{"formula": "HgMgMn2Te4", "sg": "R3m, No. 160", "xc": "LDA", "remark": "not the ground state", "magnetic moment per atom [μB per atom]": 1.25}
{"formula": "AsAuF6", "sg": "Fm-3m, No. 225", "case": "constrained to the SbAuF6 lattice", "xc": "PBEsol", "computed band gap Eg [eV]": 0.56}
{"formula": "HfLa2O6Pb", "sg": "R3, No. 146", "xc": "PBEsol", "mean atomic volume [A^3/atom]": 15.9}
{"formula": "xenon (Xe)", "sg": "Fm-3m, No. 225", "case": "at a pressure of 2 GPa", "xc": "DSH", "computed band gap Eg [eV]": 9.46, "measured": "Xe (solid, Fm-3m) at ambient pressure: band gap = 9.28 eV (exciton absorption spectrum)"}
{"formula": "BiSb3Se3", "sg": "R-3m, No. 166", "xc": "rVV10", "formation energy from the elements [eV/atom]": -0.23}
{"formula": "PdRu8", "sg": "I4/mmm, No. 139", "xc": "MACE-MPA-0 (machine-learned potential)", "formation energy from the elements [eV/atom]": 0.14}
{"formula": "AgCdRbS2", "sg": "P2/c, No. 13", "xc": "PET-OMAD-S (machine-learned potential)", "remark": "without LO-TO splitting", "ω_max(Γ) [cm-1]": 329}
{"formula": "AlCoMnTa", "sg": "F-43m, No. 216", "case": "biaxial ε∥ = +2.4%, (110) plane", "xc": "PBEsol", "E(ε) − E(0) [meV per atom]": 18.57, "avg. in-plane stress (+ = tension) [GPa]": 9.383}
{"formula": "zirconium dodecaboride (ZrB12)", "sg": "Fm-3m, No. 225", "xc": "r2SCAN+D3(BJ)", "mean density of states in a window of roughly ±0.4 eV centred on EF [states/eV per atom]": 0.095}
{"formula": "AsGeSe", "sg": "Pnna, No. 52", "case": "+4.5% strain along the [100] axis, no transverse cell relaxation", "xc": "TPSSh", "computed minimum direct energy gap [eV]": 2.115}
{"formula": "SnPb2STe2", "sg": "C2/m", "xc": "MACE-MPA-0 (machine-learned potential)", "mean atomic volume [A^3/atom]": 31.9}
{"formula": "C4NZr8", "sg": "P-4m2, No. 115", "xc": "TM", "mean density of states in a window of roughly ±0.4 eV centred on EF [states/eV per atom]": 0.491}
{"formula": "ClH4K5", "sg": "R-3m, No. 166", "xc": "HSE06", "computed band gap Eg [eV]": 4.66}
{"formula": "C28H30O2S2", "sg": "P-1, No. 2", "case": "at a pressure of 1 GPa", "xc": "r2SCAN+D3(BJ)", "mean atomic volume [A^3/atom]": 8.6, "measured": "C28H30O2S2 (P-1) at ambient pressure: volume = 9.95 Å³/atom (293 K, diffraction)"}
{"formula": "C2Cl4N3P", "sg": "Cmcm", "xc": "evGW0@r2SCAN", "computed band gap Eg [eV]": 6.74}
{"formula": "calcium thioaluminate (CaAl2S4)", "sg": "I4/m, No. 87", "xc": "r²SCAN", "remark": "doubtful", "directional harmonic mean hole mass ⟨1/mh*⟩⁻¹ [m_e]": 1.332}
{"formula": "FeNb2S5Te", "sg": "Cm, No. 8", "xc": "rVV10", "magnetic moment per atom [μB per atom]": 0.24}
{"formula": "CTe2", "sg": "Cmce", "xc": "rVV10", "mean atomic volume [A^3/atom]": 32.9}
{"formula": "F6MgMnRb2", "sg": "P4/mmm, No. 123", "case": "+1.5% biaxial (001) strain at constant perpendicular cell length", "xc": "r²SCAN", "remark": "not the ground state", "maximum site-projected spin moment [Bohr magnetons]": 4.623, "E(ε) − E(0) [meV per atom]": 2.681, "avg. in-plane stress (+ = tension) [GPa]": 2.466}
{"formula": "La3Mg2O8Y", "sg": "Amm2, No. 38", "xc": "r²SCAN", "mean atomic volume [A^3/atom]": 13.1}
{"formula": "Cu2InRhSc4", "sg": "R-3m, No. 166", "case": "at a pressure of 4 GPa", "xc": "PBEsol", "mean atomic volume [A^3/atom]": 17.1}
{"formula": "ReS4Sn", "sg": "C2/m, No. 12", "xc": "r²SCAN", "mean density of states in a window of roughly ±0.2 eV centred on EF [states/eV per atom]": 0.324, "electron spin polarization in an energy window around EF [%]": 51.27, "maximum site-projected spin moment [Bohr magnetons]": 1.809}
{"formula": "CdF6MgTl2", "sg": "P4/mmm, No. 123", "xc": "r²SCAN", "formation energy from the elements [eV/atom]": -2.66}
{"formula": "Al2LaO6Sc", "sg": "P-3m1, No. 164", "case": "under uniaxial strain of +1% in the [11-20] direction", "xc": "r²SCAN", "average strain perpendicular to the loading direction [%]": -0.344}